According to PET-OMAD-S (machine-learned potential), tetragonal CaSc2Sn2 [P4mm, no. 99] has an E_form of -0.3 eV per atom. According to DFT (PBE), cubic Sn2MgIn [Fm-3m, no. 225] has a minimum optical phonon frequency ω_min at the Γ point (imaginary modes negative) of 61.84 cm^-1. At the DFT (PBE) level, orthorhombic KFe6Au4 [Fddd, no. 70] shows a volume of 18 Å^3/atom. According to DFT (PBE), a two-dimensional crystal of GaTe has a CBM effective mass of 0.31 m_0. According to DFT (PBE), tetragonal KCuCrN2 [P-4m2, no. 115] has a total magnetic moment per atom of 0.4 μ_B/atom. At the SevenNet-l3i5 (machine-learned potential) level, β-Sn [I41/amd] shows a volume of 28 Å^3/atom. Experiment gives it a volume of 27.05 Å³/atom (diffraction). According to r2SCAN meta-GGA, monoclinic ordered Mg0.75Hg0.25O [P2/m, no. 10] has a calculated band gap E_g of 0.7 eV. At the DFT (PBE) level, BaCdBiF [P4/nmm] (+1% uniaxial strain along [001]) shows a volume of 28 Å^3/atom. At the rVV10 level, a two-dimensional crystal of GeSc2Se2Te2 (remark: doubtful) shows a WF of 5.9 eV. According to DFT-LDA, Y2NAs [P3m1] has a hole effective mass m_h* harmonically averaged over directions of 1.304 m_0. According to GLLB-SC, Ge4S2SeTe [Pm] has a calculated band gap E_g of 0.6 eV. According to DFT (PBE), cubic SrTiO3 [Pm-3m] has a Voigt–Reuss–Hill shear modulus of 108.8 GPa, an E_VRH of 268.5 GPa, an elastic tensor component C11 of 312.1 GPa, an elastic tensor component C12 of 96.85 GPa and an elastic tensor component C44 of 109.5 GPa. In the lab, it shows a shear modulus of 116.78 GPa (perovskite, cubic, 298 K, Hill average of single-crystal constants, ultrasonic pulse), a Young's modulus of 285 GPa, a C11 of 318.1 GPa (cubic, single crystal), a C12 of 102.7 GPa (cubic, single crystal, 298 K) and a C44 of 123.6 GPa (cubic, single crystal). At the AM05 level, HfZr3O8 [P-4m2] (-4.5% biaxial strain in the (001) plane, other dimensions held) shows a CBM effective mass of 0.90 m_0. At the non-SCC DFTB (tight binding) level, tetragonal SiO2 [I-4m2, no. 119] (-0.75% (100) biaxial strain) shows a volume of 20 Å^3/atom. As measured, unstrained SiO2 (P3221) has a volume of 12.57 Å³/atom (diffraction). At the r2SCAN meta-GGA level, orthorhombic Si2N2O [Cmc2_1, no. 36] shows a calculated direct band gap of 5.555 eV. At the DFT (PBE) level, trigonal ZnAl2CGe [P3m1, no. 156] (at 4 GPa) shows a density of states N(E) averaged over approximately E_F ± 0.2 eV of 0.379 states/eV per atom.